[DFT (r2SCAN)] ZrTi2CuGa2 (I4/mmm, No. 139) (remark: without LO-TO splitting): highest Γ-point phonon frequency = 297 1/cm
[DFT (LDA)] ScPtCu (Cmcm, No. 63): computed E_gap = 0.00 eV
[DFT (PBEsol)] CaCrMnP2 (I-4m2, No. 119), -1.5% biaxial strain parallel to (100): volume per atom = 14.4 Å^3/atom
[TM] MgYPt2 (Fm-3m, No. 225): N(E) within ~0.2 eV of E_F = 0.492 states/eV per atom, avg. Fermi velocity v_F = 7.546 10⁵ m/s
[DFT (PBEsol)] CsY2TlSe4 (P-6m2, No. 187): min. optical phonon freq. at Γ (imag. as negative) = 37.46 1/cm
[DFT (r2SCAN)] scheelite-type ZrSiO4: volume per atom = 9.9 Å^3/atom [lab value: volume 10.09 Å³/atom (diffraction)]
[DFT (r2SCAN)] ZrNb3O6 (R-3, No. 148): volume per atom = 14.1 Å^3/atom
[DFT (r2SCAN)] In4Ga2Sb5As (P3m1): calculated density = 5.550 g/cm³, mean nearest-neighbor separation = 2.695 Å, a-axis length = 4.486 Å, lattice constant c = 22.02 Å, average nearest-neighbor distance at the 4-coordinate Sb site = 2.770 Å
[DFT (r2SCAN)] ZnHfSiO5 (C2/c): calculated density = 5.657 g/cm³, mean nearest-neighbor separation = 1.738 Å, a-axis length = 7.654 Å, b lattice parameter = 8.131 Å, lattice constant c = 7.619 Å, β (conventional cell) = 119.4 deg
[BEEF-vdW] Ru4Cu3NiP4 (P-43m): volume per atom = 13.6 Å^3/atom
[r²SCAN+SOC] Pt4Cu (I4/mmm, No. 139): N(E) within ~0.2 eV of E_F = 1.356 states/eV per atom
[PET-MAD-S 1.6 (machine-learned potential)] In4Al2N5Sb (P3m1, No. 156): shear modulus (VRH average) = 37.11 GPa, Young's modulus (Voigt–Reuss–Hill average) = 100.7 GPa, c11 = 168.0 GPa, c12 = 93.35 GPa, c13 = 80.75 GPa, c33 = 209.7 GPa
[DFT (r2SCAN)] Mo2GaC (C2/m, No. 12) (remark: without LO-TO splitting): highest Γ-point phonon frequency = 605 1/cm
[PET-MAD-S 1.6 (machine-learned potential)] SrMgPt2Sn (I-4m2, No. 119): ΔE_f = -0.91 eV atom⁻¹
[DFT (LDA)] AgAlB4 (P6/mmm, No. 191) (remark: doubtful: it includes the strain energy of another functional's geometry): ΔE_f = 0.17 eV atom⁻¹
[SevenNet-l3i5 (machine-learned potential)] Na2SrSiO4 (I-42m, No. 121): volume per atom = 13.5 Å^3/atom
[hybrid DFT (HSE06)] InAl2SbAs2 (Immm, No. 71): N(E) within ~0.2 eV of E_F = 0.346 states/eV per atom
[DFT (r2SCAN)] AlBN2 (R3m), at 3 GPa (remark: doubtful): lattice contribution to the c-axis thermal conductivity at room temperature = 40.45 W/mK
[DFT (PBEsol)] Sn5GeSi3C (Cm, No. 8), -3% biaxial strain parallel to (001): N(E) within ~0.2 eV of E_F = 0.072 states/eV per atom, strain energy = 16.36 meV/atom, ⟨σ_∥⟩ (tension positive) = -3.633 GPa
[B3LYP] MoVTe4 (P-6m2, No. 187) (remark: doubtful): computed E_gap = 0.93 eV
[PET-OMAD-S (machine-learned potential)] Ga3Al2N4P (R3m, No. 160), (10-10) biaxial strain, ε_∥ = +1%, ε_⊥ = 0: strain energy = 2.895 meV/atom, ⟨σ_∥⟩ (tension positive) = 3.621 GPa
[DFT (r2SCAN)] InAl3P3As (Pmm2, No. 25), with the lattice vectors of GaAl3P3As: mean nearest-neighbor separation = 2.365 Å, average nearest-neighbor distance at the 4-coordinate In site = 2.485 Å
[rev-vdW-DF2] WPtAg (P4/nmm, No. 129): computed E_gap = 0.00 eV
[DFT (r2SCAN)] BaSrCa2Li (P4/mmm), on the lattice of BaSrCa2Cu: N(E) within ~0.2 eV of E_F = 1.237 states/eV per atom, ħω_p (directional average) = 2.282 eV, intraband plasma frequency ω_p (E ∥ ab) = 2.222 eV, free-carrier plasma energy in the c direction = 2.400 eV, bulk resistivity × MFP, directional mean = 24.23 10⁻¹⁶ Ω m², bulk resistivity × MFP, basal plane = 26.33 10⁻¹⁶ Ω m²
[DFT (r2SCAN)] HfNbCSn (P-6m2), on the lattice of VNbCSn: ρ_ab (phonon-limited, 300 K) = 28.57 μΩ cm, c-axis ρ_e-ph at room temperature = 56.12 μΩ cm, electron-phonon mass enhancement parameter λ = 1.013, electronic MFP λ_e (T = 300 K) = 4.554 nm
[PET-OMat-S (machine-learned potential)] Gd2Si2O7 (C2/m, No. 12), at a pressure of 10 GPa: volume per atom = 12.8 Å^3/atom [lab value: Gd2Si2O7 (P-1) at ambient pressure: volume 12.29 Å³/atom (diffraction)]
[DFT (PBEsol)] Mg4SnZnO6 (P-3m1, No. 164): ΔE_f = -2.20 eV atom⁻¹
[hybrid DFT (HSE06)] BeAg2PbSe4 (I-4, No. 82): volume per atom = 25.3 Å^3/atom
[PBE0] AlInSbBi (Pmm2, No. 25), -2.4% biaxial strain parallel to (010) (remark: doubtful: the run may have ended in a false, metastable or unconverged electronic or spin state): computed E_gap = 0.34 eV
[RS-DDH+SOC] Zr3N2O3 (Cmcm, No. 63): computed minimum direct band gap = 4.478 eV
[DFT (PBEsol)] BaAgSeF (P4/nmm, No. 129), under uniaxial strain of +2% in the [100] direction (remark: without LO-TO splitting): highest Γ-point phonon frequency = 259 1/cm
[DFT (LDA)] YCuSe2 (C2/m, No. 12): directionally averaged hole effective mass (harmonic mean) = 0.351 mₑ